Within r2SCAN+rVV10, (H3O)2SiF6·2H2O in P2_1/c is found to have a volume of 8.4 Å³ per atom.

Within r²SCAN, GaNi3La2Ge4 in P-4m2 is found to have a volume of 17.6 Å³ per atom.

Pd8In2As in P4/mmm was studied in r²SCAN, where its volume equals 16.1 Å³ per atom.

Hg2Cs2F7 in P-1 was studied in r²SCAN, where its volume equals 20.6 Å³ per atom.

Within r²SCAN, Eu2H3P3O9 in P-1 is found to have a volume of 13.2 Å³ per atom.

YBa5Se6 in C2/m was studied in r2SCAN+rVV10, where its volume equals 33.3 Å³ per atom.

K2Co3(SO4)3(OH)2·2H2O in Cmc2_1 was studied in r2SCAN+U, where its volume equals 11.0 Å³ per atom. Experiment gives it a volume of 10.96 Å³/atom (173 K, diffraction).

Within r²SCAN, AgDySe2 in P2_12_12_1 is found to have a volume of 24.8 Å³ per atom.

Within r2SCAN+rVV10, C6H14Cl2FeNO5 in P-1 is found to have a volume of 10.2 Å³ per atom. Experiment gives C6H14Cl2FeNO5 (P-1) a volume of 10.78 Å³/atom (100 K, diffraction).

SnAuSe in Pnma was studied in r2SCAN+rVV10, where its volume equals 24.1 Å³ per atom.

Within r²SCAN, K2ZrTeO6 in Fm-3m is found to have a volume of 13.0 Å³ per atom.

MoV2Nb in P4/mmm was studied in r²SCAN, where its volume equals 15.0 Å³ per atom.

Na2Se2O7 in P-1 was studied in r²SCAN, where its volume equals 14.0 Å³ per atom.

Within r²SCAN, SnFeSc2Si in C2/m is found to have a volume of 18.6 Å³ per atom.

La9Co2Sn3 in P-3m1 was studied in r²SCAN, where its volume equals 30.5 Å³ per atom.

Sn3MgTe4 in P4/mmm was studied in r2SCAN+rVV10, where its volume equals 30.5 Å³ per atom.

MgLi3Na3I8 in R-3m was studied in r2SCAN+rVV10, where its volume equals 31.0 Å³ per atom.

ZrPS in P4/nmm was studied in r²SCAN, where its volume equals 17.0 Å³ per atom.

NbNi4Ge2 in P42/mnm was studied in r²SCAN, where its volume equals 12.7 Å³ per atom.

BiInPd in F-43m was studied in r²SCAN, where its volume equals 24.1 Å³ per atom.

AuPd2Mo in R3m was studied in r²SCAN, where its volume equals 15.7 Å³ per atom.

Within r²SCAN, ordered Ba0.5Sr1.5Pb in Pmc2_1 is found to have a volume of 40.8 Å³ per atom.

Within r²SCAN, GaNbNi2 in P6_3/mmc is found to have a volume of 13.4 Å³ per atom.

ZrK2TeS2 in Cmcm was studied in r2SCAN+rVV10, where its volume equals 30.6 Å³ per atom.